Calculated properties

When a two-dimensional structure of Zn2NF is calculated with LAK (remark: doubtful), the work function is 3.8 eV.
When MgHgZn3S5 [R3m] (on the lattice of CdHgZn3S5) is calculated with GGA-PBEsol, the mean distance to the nearest neighbour is 2.370 Å and the mean distance from the Mg site to its 4 nearest neighbours is 2.435 Å.
We ran rigid-ion Morse (force field) on MgZnO2 [R3m] (+0.5% biaxial strain in the (0001) plane) and found that its energy relative to the unstrained cell is 0.430 meV/atom and its mean in-plane stress, positive in tension is 1.152 GPa.
When Ga [Cmce, orthorhombic] (+1% (100) biaxial strain) is calculated with SevenNet-0 (machine-learned potential) (remark: doubtful: it relaxed to a cell whose proportions differ from the given one's by over 8%; without LO-TO splitting), the highest zone-center phonon frequency is 181 cm⁻¹. When unstrained Ga (Cmce) is measured, the highest zone-centre phonon is 246 cm⁻¹ (Raman scattering).
When NiRuGe2 [P4/mmm, tetragonal] is calculated with WC (remark: without LO-TO splitting), the highest zone-center phonon frequency is 270 cm⁻¹.
We ran optB88-vdW on HfSiC2 [P63mc, hexagonal] (ε_biax = +1.6% in the (0001) plane, all other strains zero) and found that its hole mass (harmonic mean over directions) is 0.531 m_e.
We ran GGA-PBE on YFeAsS [P4/nmm, tetragonal] (alternating spin-up and spin-down (110) planes) and found that its density of states within about 0.4 eV of the Fermi level is 0.496 states/eV per atom, its largest spin moment on one atom is 2.202 μB and its energy relative to the ferromagnetic start is -96.08 meV per Fe atom.
When Mn2FeCo [P4/mmm] is calculated with PBE+rVV10L, the net magnetic moment is 1.8 μB per atom.
We ran rev-vdW-DF2 on Cu3Pt [Pm-3m] and found that its Poisson's ratio (Hill average) is 0.354, its longitudinal speed of sound in a polycrystal is 4.494 km/s, its transverse speed of sound in a polycrystal is 2.133 km/s and its elastic Debye temperature is 306.1 K.
When Pb2Zn3Ni3 [Pmm2, orthorhombic] is calculated with DFT-LDA (remark: doubtful: it includes the strain energy of another functional's geometry), the formation energy is 0.1 eV per atom.
We ran GGA-PBEsol on MnFe2Ni3 [Pmmm] (-1.5% biaxial strain in the (100) plane) and found that its lattice constant a is 2.471 Å, its lattice constant b is 3.494 Å, its lattice constant c is 7.263 Å, its density is 9.077 g/cm³, its mean distance to the nearest neighbour is 2.418 Å and its shortest distance from Mn to its first shell of neighbours is 2.422 Å.
When Bi2EuO4Br [P4/mmm, tetragonal] (-2.4% (001) biaxial strain) is calculated with GGA-PBE, the largest spin moment on one atom is 5.996 μB, the energy relative to the unstrained cell is 14.21 meV/atom and the mean in-plane stress, positive in tension is -5.115 GPa.
When SnPbRb2Cl6 [P4/mmm, tetragonal] is calculated with PET-OMat-S+D3(BJ) (machine-learned potential), the lowest optical phonon at the zone centre (negative if imaginary) is -34.23 cm⁻¹.
When AgAuO [P4/mmm] (at 2.5 GPa) is calculated with GGA-PBEsol, the density of states within about 0.2 eV of the Fermi level is 0.232 states/eV per atom and the mean Fermi velocity is 7.842 10⁵ m/s.
When CuPt [C2, monoclinic] is calculated with GGA-PBE (remark: doubtful), the density of states within about 0.4 eV of the Fermi level is 0.709 states/eV per atom.
When YRuBi [F-43m] is calculated with SCAN, the bulk modulus is 100 GPa.
When NbTaTiC3 [P3m1, trigonal] is calculated with WC, the density of states within about 0.4 eV of the Fermi level is 0.319 states/eV per atom.
When WTi [Cmmm, orthorhombic] (+0.8% (010) biaxial strain) is calculated with GGA-PBE, the volume is 16 Å³ per atom.
We ran GFN1-xTB (tight binding) on Al2GaPAs2 [Cm, monoclinic] and found that its elastic Debye temperature is 345.2 K.
When Pb3Se2Te [Immm, orthorhombic] (-2.4% [010] uniaxial strain, lateral dimensions fixed) is calculated with PET-OMat-S (machine-learned potential), the energy relative to the unstrained cell is 6.290 meV/atom and the uniaxial stress, positive in tension is -2.786 GPa.
We ran HSE06@PBE on GaNaO2 [P63/mmc, hexagonal] and found that its calculated band gap is 2.6 eV.
When SnTaSr2O6 [P4/mmm, tetragonal] is calculated with r²SCAN (remark: doubtful: it includes the strain energy of another functional's geometry), the formation energy is -2.8 eV per atom.
We ran GFN1-xTB (tight binding) on hexagonal diamond Si [P63/mmc] (+0.8% uniaxial strain along [0001]) and found that its lowest optical phonon at the zone centre (negative if imaginary) is 92.95 cm⁻¹.
We ran GGA-PBE on Ti2WHfSi4 [Pm, monoclinic] and found that its density of states within about 0.2 eV of the Fermi level is 0.541 states/eV per atom.